Simulation summary

| Compound | Symmetry | Method | Result |
|---|---|---|---|
| PdYb2Ge6 | Amm2, #38 | the Hubbard-I limit (on PBEsol, with multiplets scaled to measurement) | f-ion valence in the Hubbard-I approximation 3; energy cost of promoting an electron from the occupied bands into the f states within Hubbard-I 0.2 eV |
| AlPtIrUSi | P4/nmm, #129 | the Hubbard-I limit (on PBEsol, with multiplets scaled as the lanthanides' are) | f-ion valence in the Hubbard-I approximation 4; energy cost of promoting an electron from the occupied bands into the f states within Hubbard-I 0.4 eV |
| ReEuB4 | Cmmm, #65 | the Hubbard-I limit (on PBEsol, with multiplets scaled to measurement) | f-ion valence in the Hubbard-I approximation 3; energy cost of promoting an electron from the occupied bands into the f states within Hubbard-I 0.7 eV |
| USbSe | P4/nmm, #129 | the Hubbard-I limit (on PBEsol, with multiplets scaled as the lanthanides' are) | f-ion valence in the Hubbard-I approximation 3; energy cost of promoting an electron from the occupied bands into the f states within Hubbard-I 4.6 eV |
| YbSbO4 | Cmmm, #65 | the Hubbard-I limit (on PBEsol, with multiplets scaled to measurement) | f-ion valence in the Hubbard-I approximation 3; energy cost of promoting an electron from the occupied bands into the f states within Hubbard-I 4.2 eV |
| Os2USi2 | I4/mmm, #139 | the Hubbard-I limit (on PBEsol, with multiplets scaled as the lanthanides' are) | f-ion valence in the Hubbard-I approximation 4; energy cost of promoting an electron from the occupied bands into the f states within Hubbard-I 0.6 eV |
| LuYbRbF6 | I4mm, #107 | the Hubbard-I limit (on PBEsol, with multiplets scaled to measurement) | f-ion valence in the Hubbard-I approximation 2 |
| YbBrF | P4/nmm | the Hubbard-I limit (on PBEsol, with multiplets scaled to measurement) | f-ion valence in the Hubbard-I approximation 2 |
| U3ScBi2Te3 | P6_3/mcm, #193 | the Hubbard-I limit (on PBEsol, with multiplets scaled as the lanthanides' are) | f-ion valence in the Hubbard-I approximation 3; energy cost of promoting an electron from the occupied bands into the f states within Hubbard-I 3.5 eV |
| Sm3CSb | Pm-3m | the Hubbard-I limit (on PBEsol, with multiplets scaled to measurement) | f-ion valence in the Hubbard-I approximation 3; energy cost of promoting an electron from the occupied bands into the f states within Hubbard-I 1.1 eV |
| EuB2O3F2 | P321, #150 | the Hubbard-I limit (on PBEsol, with multiplets scaled to measurement) | f-ion valence in the Hubbard-I approximation 2 |
| rock-salt EuO | - | the Hubbard-I limit (on PBEsol, with multiplets scaled to measurement) | f-ion valence in the Hubbard-I approximation 2 |
| Al2Tm5Si | Fmmm, #69 | the Hubbard-I limit (on PBEsol, with multiplets scaled to measurement) | f-ion valence in the Hubbard-I approximation 3; energy cost of promoting an electron from the occupied bands into the f states within Hubbard-I 1.7 eV |
| TbS2 | P2_1/c, #14 | the Hubbard-I limit (on PBEsol, with multiplets scaled to measurement) | f-ion valence in the Hubbard-I approximation 3; energy cost of promoting an electron from the occupied bands into the f states within Hubbard-I 4.5 eV |
| InGd2Ge2 | P4/mbm, #127 | the Hubbard-I limit (on PBEsol, with multiplets scaled to measurement) | f-ion valence in the Hubbard-I approximation 3; energy cost of promoting an electron from the occupied bands into the f states within Hubbard-I 4.6 eV |
| EuLiS2 | R-3m, #166 | the Hubbard-I limit (on PBEsol, with multiplets scaled to measurement) | f-ion valence in the Hubbard-I approximation 3; energy cost of promoting an electron from the occupied bands into the f states within Hubbard-I 1.5 eV |
| Ni5Np | P6/mmm, #191 | the Hubbard-I limit (on PBEsol, with multiplets scaled as the lanthanides' are) | f-ion valence in the Hubbard-I approximation 4; energy cost of promoting an electron from the occupied bands into the f states within Hubbard-I 0.1 eV |
| In3Pt3Mg2Nd | Amm2, #38 | the Hubbard-I limit (on PBEsol, with multiplets scaled to measurement) | f-ion valence in the Hubbard-I approximation 3; energy cost of promoting an electron from the occupied bands into the f states within Hubbard-I 2.3 eV |
| Bi3CuSm5 | P6_3/mcm, #193 | the Hubbard-I limit (on PBEsol, with multiplets scaled to measurement) | f-ion valence in the Hubbard-I approximation 3; energy cost of promoting an electron from the occupied bands into the f states within Hubbard-I 0.6 eV |
| IrNi3Eu2 | P6_3/mmc, #194 | the Hubbard-I limit (on PBEsol, with multiplets scaled to measurement) | f-ion valence in the Hubbard-I approximation 3; energy cost of promoting an electron from the occupied bands into the f states within Hubbard-I 0.2 eV |
| CoNpP | P-6m2, #187 | the Hubbard-I limit (on PBEsol, with multiplets scaled as the lanthanides' are) | f-ion valence in the Hubbard-I approximation 3; energy cost of promoting an electron from the occupied bands into the f states within Hubbard-I 3.9 eV |
| Ru2USi2 | I4/mmm, #139 | the Hubbard-I limit (on PBEsol, with multiplets scaled as the lanthanides' are) | f-ion valence in the Hubbard-I approximation 4; energy cost of promoting an electron from the occupied bands into the f states within Hubbard-I 0.6 eV |
| TmN | Fm-3m | the Hubbard-I limit (on PBEsol, with multiplets scaled to measurement) | f-ion valence in the Hubbard-I approximation 3; energy cost of promoting an electron from the occupied bands into the f states within Hubbard-I 4.4 eV |
| EuLaO2Se | Cmcm, #63 | the Hubbard-I limit (on PBEsol, with multiplets scaled to measurement) | f-ion valence in the Hubbard-I approximation 3; energy cost of promoting an electron from the occupied bands into the f states within Hubbard-I 2.1 eV |
| cubic Laves phase Ni2Yb | - | the Hubbard-I limit (on PBEsol, with multiplets scaled to measurement) | f-ion valence in the Hubbard-I approximation 3; energy cost of promoting an electron from the occupied bands into the f states within Hubbard-I 0.7 eV |
| PbAuPr | P6_3/mmc, #194 | the Hubbard-I limit (on PBEsol, with multiplets scaled to measurement) | f-ion valence in the Hubbard-I approximation 3; energy cost of promoting an electron from the occupied bands into the f states within Hubbard-I 1.9 eV |
| BeCuIr2Tb2 | C2/m, #12 | the Hubbard-I limit (on PBEsol, with multiplets scaled to measurement) | f-ion valence in the Hubbard-I approximation 3; energy cost of promoting an electron from the occupied bands into the f states within Hubbard-I 3.5 eV |
| Er2Ba3O6 | R-3c, #167 | the Hubbard-I limit (on PBEsol, with multiplets scaled to measurement) | f-ion valence in the Hubbard-I approximation 3; energy cost of promoting an electron from the occupied bands into the f states within Hubbard-I 5.9 eV |
| CePt5Al2 | I4/mmm | the Hubbard-I limit (on PBEsol, with multiplets scaled to measurement) | f-ion valence in the Hubbard-I approximation 3; energy cost of promoting an electron from the occupied bands into the f states within Hubbard-I 4.6 eV |
| SmRbTe2 | R-3m, #166 | the Hubbard-I limit (on PBEsol, with multiplets scaled to measurement) | f-ion valence in the Hubbard-I approximation 3; energy cost of promoting an electron from the occupied bands into the f states within Hubbard-I 1.6 eV |
| La4NpN5 | I4/mmm | the Hubbard-I limit (on PBEsol, with multiplets scaled as the lanthanides' are) | f-ion valence in the Hubbard-I approximation 4; energy cost of promoting an electron from the occupied bands into the f states within Hubbard-I 0.3 eV |
| Cm2Mn2Ga | Immm, #71 | the Hubbard-I limit (on PBEsol, with multiplets scaled as the lanthanides' are) | f-ion valence in the Hubbard-I approximation 3; energy cost of promoting an electron from the occupied bands into the f states within Hubbard-I 3.9 eV |